CHGNet 0.3.0 (machine-learned potential) run on monoclinic Ti₄PtNi₃Si₄ (Pm), under biaxial strain of -1.2% in the (001) plane finished: mean atomic volume = 13.6 A^3/atom
DFT-LDA run on orthorhombic Ba₂ZrGeO₆ (Amm2), at the lattice parameters of Pb₂ZrGeO₆ finished: direction-averaged hole mass m_h (harmonic mean) = 1.732 m_e
MACE-MPA-0+D3(BJ) (machine-learned potential) run on trigonal Mg₂Zn₄SSe₅ (P3m1), under biaxial strain of -0.8% in the (0001) plane finished: strain energy = 1.062 meV/atom, average of the two in-plane principal stresses (tension taken as positive) = -0.922 GPa
DFT (PBEsol) run on Mg2CdZn3Se6 (P3m1), -1% biaxial strain in the (11-20) plane finished: mean atomic volume = 24.3 A^3/atom
revPBE run on orthorhombic Al₂B₂N₃Sb (Amm2), under 8 GPa finished: N(E) within ~0.2 eV of E_F = 0.161 states/eV per atom
DFT (PBEsol) run on rhombohedral Mo₆SbS₈ (R-3) (remark: doubtful) finished: N(E) within ~0.4 eV of E_F = 0.387 states/eV per atom
DFT (PBEsol) run on monoclinic Cd₄SnSiO₈ (C2/m) finished: electron effective mass = 0.18 m_e
DFT (PBE) run on cubic LuYCo₄ (F-43m), -1% [110] uniaxial strain finished: mean atomic volume = 15.0 A^3/atom
PBE+D3(BJ) run on hexagonal MoReS₃Se (P-6m2) finished: N(E) within ~0.4 eV of E_F = 0.386 states/eV per atom
PBE+D3(BJ) run on rhombohedral In₂SeS (R3m), under 6 GPa finished: cell parameter a = 3.804 angstrom, cell length c = 23.09 angstrom, ρ_calc = 5.863 g/cc, avg. NN distance r_NN = 2.538 angstrom
DFT (PBEsol) run on trigonal MgZnSSe (P3m1) finished: enthalpy of formation = -0.97 eV per atom
DFT (PBE) run on defect stannite zinc indium selenide (I-42m) finished: mean atomic volume = 28.4 A^3/atom [observed: ZnIn2Se4 (I-4): volume 26.60 Å³/atom (diffraction)]